Simulation summary

| Crystal | Space group | Method | Volume [Å³/atom] | lab value |
|---|---|---|---|---|
| L-SbOF | - | HSE06 | 18 | volume 16.62 Å³/atom (diffraction) |
| triclinic HgTi2O5 | P-1 | r2SCANh | 19 | - |